Formula; Symmetry; Case; measured; Theory; Remark; Result
TiCuAg3Al; Amm2, no. 38; -; -; DFT-LDA; -; density of electronic states g(E) within roughly 0.2 eV on either side of the Fermi level 0.369 states/eV per atom
HgZn3Se3Te; P3m1, no. 156; -; -; TASK; -; CBM effective mass 0.12 m_e
kotulskite (palladium monotelluride); -; -; -; r2SCAN meta-GGA; -; B0 105 GPa
InSe; P41212; -; -; r2SCAN meta-GGA; -; cell volume per atom 37 A^3/atom
AgInGeSe4; I-4, no. 82; -; -; DFT (PBEsol); -; ΔEf -0.3 eV per atom
Ba6NiCu; P-31c, no. 163; -; -; DFT-LDA; -; ΔEf 0.0 eV per atom
monoclinic AlNbO4; C2/m; +0.75% uniaxial strain along [010]; -; PET-MAD-S 1.6+D3(BJ) (machine-learned potential); -; "energy difference ΔE with respect to the unstrained lattice 0.588 meV per atom; σ (uniaxial, tension positive) 2.095 GPa"
PbMg7S6Se2; P3m1, no. 156; -; -; PET-MAD-S 1.6 (machine-learned potential); -; lowest optical phonon frequency at Γ (imaginary shown as negative) -27.93 1/cm
NbIr2; P6/mmm, no. 191; -; -; DFT-LDA; -; cell volume per atom 15 A^3/atom
Tl2TeO4; I4/mmm, no. 139; -; -; SevenNet-0 (machine-learned potential); doubtful: it relaxed to a cell whose proportions differ from the given one's by over 8%; cell volume per atom 18 A^3/atom
ScHI2; R3m; -; -; mTASK; -; CBM effective mass 1.45 m_e
Ta8CP3; P422; -; -; r2SCAN meta-GGA; -; cell volume per atom 15 A^3/atom
Ca6SnSiO2; P4/mmm; -; -; DFT (PBEsol); -; "G_VRH 51.22 GPa; VRH-averaged elastic modulus E 120.7 GPa; C11 132.7 GPa; C12 24.82 GPa; C13 29.89 GPa; C33 128.2 GPa"
U2TlSe6; Immm, no. 71; +1.2% (001) biaxial strain; unstrained U2TlSe6 (Immm): volume = 26.97 Å³/atom (100 K, diffraction); r2SCAN meta-GGA; -; cell volume per atom 28 A^3/atom
Cu2BiSbS2Cl4; Amm2, no. 38; -; -; B3PW91; -; "strong-absorption onset (α = 10 μm⁻¹) 2.639 eV; 589 nm reflectivity 23.58 %; RI at 589 nm 2.881; optical extinction coefficient at a wavelength of 589 nm 0.130; RI at 193 nm 2.899; optical extinction coefficient at a wavelength of 193 nm 1.851"
ZrTiSi2Se2; P4mm, no. 99; -; -; HSE12; -; computed energy band gap 0.0 eV
In6TeSe2S3; P3m1; -; -; MACE-MPA-0+D3(BJ) (machine-learned potential); -; "C44 7.43 GPa; polycrystalline Poisson's ratio ν (Hill average) 0.277"
Cu3AsTe4; Pmn21, no. 31; +0.75% (001) biaxial strain; -; HSE06 hybrid DFT; -; computed energy band gap 0.0 eV
Cd4SSe3; Cmmm; -; -; r2SCAN meta-GGA; -; "mass density 6.654 g/cm³; mean distance to the closest neighbouring atom 2.802 angstrom; a-axis lattice constant 7.977 angstrom; b-axis lattice constant 11.27 angstrom; cell length c 3.989 angstrom; average distance from the Cd site to its 6 nearest neighbors 2.820 angstrom"
Sc5Sb4Te; Immm; -; -; mBEEF; -; density of electronic states g(E) within roughly 0.2 eV on either side of the Fermi level 0.250 states/eV per atom
ScSe2; Pmmn, no. 59; -; -; r2SCAN meta-GGA; doubtful: the cell's symmetry or starting geometry may have kept it from a lower structure; density of electronic states g(E) within roughly 0.4 eV on either side of the Fermi level 0.174 states/eV per atom
Ba2Pd2SeS3; Ima2; -; -; r2SCAN meta-GGA; -; ΔEf -1.4 eV per atom
Nb2Ti2BiSb; I4mm; -; -; r2SCAN meta-GGA; -; "mass density 8.190 g/cm³; mean distance to the closest neighbouring atom 2.838 angstrom; a-axis lattice constant 4.290 angstrom; cell length c 13.49 angstrom; average distance from the Nb site to its 5 nearest neighbors 2.837 angstrom"
Pd5Ag2Te; I4mm, no. 107; -; -; HSE06 hybrid DFT; -; cell volume per atom 17 A^3/atom
PbSr2RhO5; Immm; -; -; DFT (PBEsol); -; ΔEf -1.8 eV per atom
Hf2CoMg; F-43m, no. 216; -; -; DFT-LDA; -; magnetic moment per atom 0.0 Bohr magnetons per atom
Pd2Al3; P63/mmc, no. 194; under 6 GPa pressure; -; r2SCAN meta-GGA; -; density of electronic states g(E) within roughly 0.2 eV on either side of the Fermi level 0.367 states/eV per atom
cubic double perovskite strontium aluminum tantalate; -; +1.5% (110) biaxial strain; -; DFT-LDA; -; cell volume per atom 12 A^3/atom
Sc3YGaN5; Imm2, no. 44; -; -; HSE06 hybrid DFT; -; computed minimum vertical band gap 1.907 eV
WNbO4; I41md, no. 109; keeping the WVO4 lattice; -; DFT (PBEsol); -; density of electronic states g(E) within roughly 0.4 eV on either side of the Fermi level 0.292 states/eV per atom
magnesium hexafluorozirconate; P4/mmm, no. 123; P4/mmm-ordered, unlike-pair fraction 33%; -; DFT (PBEsol); -; computed energy band gap 0.0 eV
BaRh2Sn; P63/mmc, no. 194; -2% (10-10) biaxial strain; -; HSE06 hybrid DFT; -; cell volume per atom 24 A^3/atom